Formula & Space group & System & experiment & Theory & Remark & Result \\
\hline
chalcopyrite magnesium silicon arsenide & - & - & band gap 1.83 eV & DD-RSH-CAM & - & calculated maximum gap around the Fermi energy 1.879 eV; calculated occupied-unoccupied gap 1.879 eV \\
CrGaF$_4$ & C2/c, no. 15 & zinc substituting for gallium, 1 in 6 & - & HSE06 hybrid DFT & - & calculated maximum gap around the Fermi energy 1.704 eV; calculated occupied-unoccupied gap 0.282 eV; total spin magnetic moment of the cell 19 Bohr magnetons; maximum local spin moment 2.976 Bohr magnetons \\
AgMnO$_2$ & C2/m, no. 12 & neutral vacant manganese site, 36-atom cell & undoped AgMnO2 (C2/m): band gap 1.43 eV (powder, indirect optical transition) & HSE06 hybrid DFT & not the ground state & calculated maximum gap around the Fermi energy 0.899 eV; calculated occupied-unoccupied gap 0.000 eV; total spin magnetic moment of the cell 29 Bohr magnetons; maximum local spin moment 3.820 Bohr magnetons \\
Ga$_3$Al$_2$BAs$_6$ & C2, no. 5 & - & - & HSE06 hybrid DFT & - & calculated maximum gap around the Fermi energy 1.812 eV; calculated occupied-unoccupied gap 1.812 eV \\
Sr$_2$RuTlO$_6$ & C2/m, no. 12 & - & - & HSE06 hybrid DFT & not the ground state & calculated maximum gap around the Fermi energy 1.381 eV; calculated occupied-unoccupied gap 1.381 eV; maximum local spin moment 2.173 Bohr magnetons \\
BiSb5Se6Te3 & P1 & neutral Te vacancy (next to 1 Bi and 5 Sb), 30-atom cell & - & HSE06+D3(BJ) & - & calculated maximum gap around the Fermi energy 0.853 eV; calculated occupied-unoccupied gap 0.853 eV \\
Li$_2$MnBr$_4$ & Cmmm, no. 65 & platinum substituting for lithium, 1 in 8 & - & DFT (PBEsol) & - & calculated maximum gap around the Fermi energy 0.441 eV; calculated occupied-unoccupied gap 0.441 eV \\
perovskite yttrium orthoscandate & - & chromium substituting for scandium, 1 in 8 & YScO3 (amorphous): band gap 6.0 eV (film) & r2SCAN+rVV10 & - & calculated maximum gap around the Fermi energy 3.043 eV; calculated occupied-unoccupied gap 3.043 eV \\
LaTaO4 & Cmc21 & Co substituting for Ta, 1 in 4 & - & DD-r2SCANH & - & calculated maximum gap around the Fermi energy 2.664 eV; calculated occupied-unoccupied gap 2.664 eV; total spin magnetic moment of the cell 2 Bohr magnetons; maximum local spin moment 1.814 Bohr magnetons \\
Ba$_3$SrTa$_2$O$_9$ & P6$_3$/m, no. 176 & - & - & GW (G₀W₀@r2SCAN) & - & calculated maximum gap around the Fermi energy 6.183 eV; calculated occupied-unoccupied gap 6.183 eV \\
YSc3In2N6 & P-3m1 & neutral In vacancy, 36-atom cell & - & HISS & - & calculated maximum gap around the Fermi energy 2.089 eV; calculated occupied-unoccupied gap 0.000 eV; maximum local spin moment 0.573 Bohr magnetons \\
Ni$_2$FeTaO$_6$ & R3, no. 146 & phosphorus substituting for oxygen (site 1 of 2), 1 in 24 & - & HSE06 hybrid DFT & doubtful & calculated maximum gap around the Fermi energy 1.513 eV \\
Ga$_3$Al$_3$PAs$_5$ & P1, no. 1 & silicon substituting for arsenic (site 2 of 5), 1 in 10 & - & HSE06 hybrid DFT & - & calculated maximum gap around the Fermi energy 1.532 eV; calculated occupied-unoccupied gap 0.000 eV \\
Ca$_6$Si$_2$O & P2$_1$/c, no. 14 & titanium substituting for calcium (site 1 of 3), 1 in 24 & - & HSE06 hybrid DFT & - & calculated maximum gap around the Fermi energy 0.669 eV; calculated occupied-unoccupied gap 0.669 eV; total spin magnetic moment of the cell 2 Bohr magnetons; maximum local spin moment 1.428 Bohr magnetons \\
Zn3InAlSe6 & R3 & Sb substituting for Se (next to 1 In and 3 Zn), 1 in 18 & - & HSE06 hybrid DFT & - & calculated maximum gap around the Fermi energy 1.792 eV; calculated occupied-unoccupied gap 0.000 eV \\
Cd5Zn2S6Se & R3m & neutral S vacancy (site 3 of 6), 42-atom cell & - & DFT (PBEsol) & - & calculated maximum gap around the Fermi energy 1.188 eV; calculated occupied-unoccupied gap 1.188 eV \\
BeCdHgTe$_3$ & Cm, no. 8 & neutral vacant mercury site, 36-atom cell & - & HSE06 hybrid DFT & - & calculated maximum gap around the Fermi energy 1.440 eV; calculated occupied-unoccupied gap 0.000 eV \\
Li5AuO4 & C2/m & S substituting for O, 1 in 16 & - & GW (G₀W₀@r2SCAN) & - & calculated maximum gap around the Fermi energy 4.469 eV; calculated occupied-unoccupied gap 4.469 eV \\
Cd2Zn6S5Se3 & P3m1 & neutral S vacancy (site 3 of 5), 48-atom cell & - & DD-RSH-CAM & - & calculated maximum gap around the Fermi energy 2.261 eV; calculated occupied-unoccupied gap 2.261 eV \\
Cd$_5$ZnSTe$_5$ & Pmm2, no. 25 & - & - & HISS & - & calculated maximum gap around the Fermi energy 1.810 eV; calculated occupied-unoccupied gap 1.810 eV \\
In$_3$Ga$_4$AlN$_8$ & R3m, no. 160 & mercury substituting for indium (site 2 of 3), 1 in 9 & - & HSE06 hybrid DFT & doubtful & calculated maximum gap around the Fermi energy 1.024 eV; total spin magnetic moment of the cell 0.000 Bohr magnetons; maximum local spin moment 0.000 Bohr magnetons \\
MgSnO$_2$ & Fmm2, no. 42 & neutral vacant oxygen site (site 2 of 2), 36-atom cell & - & HSE06 hybrid DFT & - & calculated maximum gap around the Fermi energy 1.998 eV; calculated occupied-unoccupied gap 1.998 eV \\
In$_8$SeS$_7$ & Pm, no. 6 & oxygen substituting for sulfur (site 4 of 7), 1 in 14 & - & r2SCAN+D3(BJ)-ATM & - & calculated maximum gap around the Fermi energy 1.315 eV; calculated occupied-unoccupied gap 1.315 eV \\
SbTeCl & P3m1, no. 156 & neutral vacant chlorine site, 27-atom cell & - & HSE06+D3(BJ) & - & calculated maximum gap around the Fermi energy 0.458 eV; calculated occupied-unoccupied gap 0.000 eV \\